formula; space group; case; theory; remark; highest zone-center phonon frequency [cm⁻¹]; experiment
TiRu2RhAl2; Cmmm; -; PET-OMAD-S (machine-learned potential); without LO-TO splitting; 342; -
Ti4NiAg; P4/mmm, #123; fixed Ti4NiCu cell; EAM (force field); "doubtful: it relaxed to a cell whose proportions differ from the given one's by over 8%; without LO-TO splitting"; 311; -
ZrCuInAl; Pmmm, #47; -; HSE06; without LO-TO splitting; 324; -
8H-SiC; P6_3mc, #186; +1.5% uniaxial deformation along [1-100]; r2SCAN+D3(BJ)-ATM; without LO-TO splitting; 967; unstrained SiC (3-layer polytype, F-43m): highest zone-centre phonon 795 cm⁻¹ (Raman)
PdCu4; I4/m, #87; -; PBEsol; without LO-TO splitting; 233; -
Ir2InGa; P4/mmm, #123; -; PBEsol; without LO-TO splitting; 229; -
RbKPdBr4; Pmmm, #47; [001]–[100] shear strain: +1.12%; r2SCAN; without LO-TO splitting; 245; -
Na2CdSTe; P3m1; -; SOGGA; without LO-TO splitting; 259; -
Ca6InGaO2; Fm-3m; -; N12; without LO-TO splitting; 330; -
Pb6SnSe7; R-3m; -; PBEsol; without LO-TO splitting; 153; -
WCo3Al2; P4/mmm, #123; +1.5% (001) biaxial strain; PBEsol; without LO-TO splitting; 388; -
PbSi3C6; Cm, #8; at a pressure of 10 GPa; PBEsol; without LO-TO splitting; 1142; -
HfSeTe; P-3m1, #164; -; optB88-vdW; without LO-TO splitting; 206; -
SnB2ZrS3O3; P1, #1; fixed PbB2ZrS3O3 cell; PBEsol; without LO-TO splitting; 1271; -
CsCl-type RuSi; -; [110]–[001] shear strain: +1.12%; PET-OMAD-S (machine-learned potential); without LO-TO splitting; 254; -
CaAuCuSi2; I-4m2, #119; -; PBEsol; without LO-TO splitting; 443; -
TaMoGe2Si2; Amm2, #38; -; PBEsol; without LO-TO splitting; 349; -
Ga4P3As; P3m1, #156; -; SevenNet-l3i5+D3(BJ) (machine-learned potential); without LO-TO splitting; 343; -
CaCo2Ge2; I4/mmm, #139; fixed BaCo2Ge2 cell; r2SCAN; without LO-TO splitting; 277; -
PbSnS2; Amm2; -; r2SCAN+rVV10; without LO-TO splitting; 270; -
Al5PAs3Sb; Imm2; -; GFN1-xTB (tight binding); without LO-TO splitting; 415; -
BaSrAg2P2; P-3m1; -; vdW-DF2; without LO-TO splitting; 185; -
GeTe; Pmn21; -; r2SCAN+rVV10; without LO-TO splitting; 145; GeTe (rhombohedral, R3m): highest zone-centre phonon 123 cm⁻¹ (A1 mode, Raman)
CoNi2Ga; P4/mmm, #123; -1% uniaxial deformation along [001]; PBEsol; without LO-TO splitting; 286; -
Zr2TiRh; P4/mmm, #123; -; HSE06; without LO-TO splitting; 238; -
RbCdBiI6; P312, #149; at a pressure of 4.5 GPa; PBEsol; without LO-TO splitting; 152; -
NbAuIn2; P4/mmm, #123; -; HSE06; without LO-TO splitting; 197; -
In3Ga2N4As; R3m, #160; +0.75% uniaxial deformation along [0001]; r2SCAN; without LO-TO splitting; 653; -
NiPtF6; R-3; -0.75% biaxial strain in the (10-10) plane; r2SCAN; without LO-TO splitting; 589; -
ScAuO2; P6_3/mmc, #194; +1% (0001) biaxial strain; PBEsol; without LO-TO splitting; 692; -
LiO; P4_2/mnm, #136; -; r2SCAN+D3(BJ)-ATM; without LO-TO splitting; 880; LiO (P63/mmc): highest zone-centre phonon 790 cm⁻¹ (powder, Raman)
GaAlNAs; Pmn2_1, #31; -; MACE-MPA-0 (machine-learned potential); without LO-TO splitting; 528; -